Computed values

With PBEsol, we obtain for a two-dimensional crystal of gallium monoselenide an electron affinity of 3.78 eV.

Calculations on SnCuGd (space group P6_3mc, hexagonal) (+1% uniaxial strain along [1-100]) with PBEsol (remark: doubtful) yield an average DOS within approximately ±0.2 eV of the Fermi level of 0.204 states/eV per atom and a spin polarization around the Fermi energy of 28.92 %.

With PET-MAD-S 1.6 (machine-learned potential), we obtain for GaAlPBi (space group Pmm2, orthorhombic) a Voigt–Reuss–Hill shear modulus of 31.27 GPa, an E_Hill of 79.35 GPa, a Poisson's ratio (Hill) of 0.269, a speed of sound (longitudinal, polycrystalline) of 4.270 km/s, a transverse sound velocity v_t of the polycrystalline aggregate of 2.400 km/s and a θ_D from the mean sound velocity of 269.3 K.

With r²SCAN, we obtain for Cu3PTe4 (space group I-42m) a cell volume per atom of 25.6 Å3/atom.

With PBE, we obtain for galena (lead monosulfide) (space group Fm-3m, cubic) (-1% biaxial strain in the (001) plane) a lowest ω_opt(Γ) (< 0 if imaginary) of 44.57 cm⁻¹.

Calculations on a two-dimensional crystal of MoCoS2Se2 with PBE yield an average DOS within approximately ±0.2 eV of the Fermi level of 0.543 states/eV per atom, a spin polarization around the Fermi energy of 61.03 % and a maximum spin magnetic moment on a single atom of 0.765 μB.

With MACE-MPA-0 (machine-learned potential), we obtain for TaNbCSi (space group R3m, rhombohedral) an E_f of -0.46 eV atom⁻¹.

Calculations on CaBe3O4 (space group I-42m, tetragonal) with r2SCAN+rVV10 yield a lowest ω_opt(Γ) (< 0 if imaginary) of 263.2 cm⁻¹.

With HSE06, we obtain for ordered In0.5Ga0.5P (space group Pmn2_1, orthorhombic) (Pm order with 50% unlike pairs) (remark: doubtful: it includes the strain energy of another functional's geometry) an E − E(P3m1 ordering) of -13.22 meV/atom.

With PBEsol, we obtain for ordered Sn0.5Ge0.5S (space group R-3m, rhombohedral) (remark: doubtful: it includes the strain energy of another functional's geometry) an E_f of -0.39 eV atom⁻¹.

Calculations on cubic Ba2BiTaO6 (space group Fm-3m) with PBE yield an E_f of -2.50 eV atom⁻¹.

Calculations on AlGaLa2Se6 (space group P4/mmm, tetragonal) with MACE-MPA-0 (machine-learned potential) yield an E_f of -1.00 eV atom⁻¹.

Calculations on B20 nickel monosilicide (space group P2_13, cubic) with MACE-MPA-0 (machine-learned potential) yield a bulk elastic modulus of 188 GPa. Experimentally, it has a bulk modulus of 161 GPa (powder, diamond anvil cell XRD at room temperature).

With PBEsol, we obtain for Ga2AlP3 (space group Cmc21) (+1.6% biaxial strain in the (100) plane) a cell volume per atom of 20.7 Å3/atom.

Calculations on C15 ZrCo2 (space group Fd-3m) (spins alternating (001) planes) with rSCAN yield a total magnetic moment per atom of 0.00 Bohr magnetons per atom.

With PBEsol, we obtain for trilithium bismuthide (space group P6_3/mmc, hexagonal) a cell volume per atom of 20.9 Å3/atom.

With PET-MAD-S 1.6 (machine-learned potential), we obtain for Ga2InSb3 (space group Imm2, orthorhombic) a cell volume per atom of 30.8 Å3/atom.

With PBE0, we obtain for C5Si (space group P3m1) a calculated E_gap of 2.84 eV.

Calculations on SrScCu10 (space group P6/mmm) (-3% uniaxial strain along [0001]) with PBE yield an average DOS within approximately ±0.4 eV of the Fermi level of 0.525 states/eV per atom, a ΔE vs. the undeformed cell of 6.338 meV/atom and a uniaxial stress (+ tensile, − compressive) of -4.612 GPa.

With PBEsol, we obtain for CoNi4Cu5 (space group P-6m2) (+3% biaxial strain in the (0001) plane, other dimensions held) a total magnetic moment per atom of 0.19 Bohr magnetons per atom.

With B3LYP, we obtain for SnSSe (space group P2/m, monoclinic) (+3% uniaxial strain along [001], other dimensions held) a calculated lowest direct bandgap of 1.963 eV.

With vdW-DF-cx, we obtain for PtNiPdFe (space group P4/mmm, tetragonal) an average DOS within approximately ±0.2 eV of the Fermi level of 0.900 states/eV per atom, a spin polarization around the Fermi energy of -58.64 % and a maximum spin magnetic moment on a single atom of 3.054 μB.

Calculations on Si3GeSn2 (space group Imm2) (+0.8% uniaxial strain along [001]) with SCAN yield a cell volume per atom of 24.9 Å3/atom.

With PBE, we obtain for a two-dimensional crystal of WSeTe (+2% biaxial strain in its plane) an average distance from each atom to its closest neighbor of 2.636 Å, a separation of the outermost nuclei along the surface normal of 3.453 Å, a shortest W–neighbor distance in the first coordination shell of 2.581 Å and a d_max from W to its first coordination shell of 2.746 Å.